V2MoNiSi2 (R3m)
functional: PET-OMat-S (machine-learned potential)
second-order elastic constant C44: 27.16 GPa
νH: 0.400
longitudinal wave velocity of the polycrystalline aggregate: 5.781 km s⁻¹
shear sound speed (polycrystalline): 2.356 km s⁻¹
elastic-constant Debye temperature TD: 328.9 K

CsCl-type FeAl, -1.2% biaxial strain in the (001) plane
functional: LDA
near-Fermi-level density of states (DOS, window half-width ≈ 0.2 eV): 1.004 states/eV per atom
mean Fermi speed: 3.346 10⁵ m/s
spin polarization around the Fermi energy: -72.11 %
highest spin moment of any atom: 0.738 Bohr magnetons
strain energy Es: 3.086 meV per atom
⟨σ∥⟩ (tension positive): -3.717 GPa
expt.: unstrained FeAl (Pm-3m): ordered moment = 0 μB (for Fe)

wurtzite SiGe (P63mc)
functional: MACE-MPA-0 (machine-learned potential)
G_VRH: 46.44 GPa
Young's modulus E in the Hill approximation: 116.0 GPa
ΔE (vs. I-4m2 phase): 17.74 meV per atom

CsMnCl3 (R-3m), -1.5% uniaxial strain along [1-100]
functional: GGA-PBEsol
remark: not the ground state; doubtful
orientationally averaged effective hole mass (harmonic average): 1.382 m_e

Na3As-type Rb3As (P63/mmc)
functional: GGA-PBE
remark: without LO-TO splitting
highest phonon wavenumber at q = 0 (without LO–TO splitting): 94 1/cm

Sn2Ge3SiN8 (C2), +2.4% biaxial strain in the (001) plane
functional: GGA-PBE
remark: doubtful
orientationally averaged effective hole mass (harmonic average): 1.677 m_e

KF (Fm-3m), +2% uniaxial strain along [001], other dimensions held
functional: PBE+D3(BJ)
strain energy Es: 1.522 meV per atom
uniaxial stress (+ tensile, − compressive): 1.223 GPa

Ti5Mn2C3 (R-3m)
functional: GGA-PBE
average volume per atom: 12.7 A^3/atom

KHV2O6 (R3)
functional: GGA-PBEsol
volumetric mass density: 3.192 g/cm³
nearest-neighbor distance averaged over all atoms: 1.720 Å
lattice parameter a: 4.798 Å
lattice parameter c: 18.63 Å
mean bond length between the K site and its 6 nearest neighbours: 2.712 Å

CoNiGeSi (P21), +3.6% uniaxial strain along [010]
functional: LDA
calculated band gap Eg: 0.00 eV

ScInO3 (R32)
functional: SevenNet-l3i5 (machine-learned potential)
second-order elastic constant C44: 65.44 GPa
νH: 0.326
longitudinal wave velocity of the polycrystalline aggregate: 6.754 km s⁻¹
shear sound speed (polycrystalline): 3.434 km s⁻¹
elastic-constant Debye temperature TD: 492.0 K

TaSbO5 (Cmcm), at 4.5 GPa
functional: GGA-PBE
longest Sb–neighbour distance in the first coordination sphere: 1.923 Å
change in cell volume: -6.288 %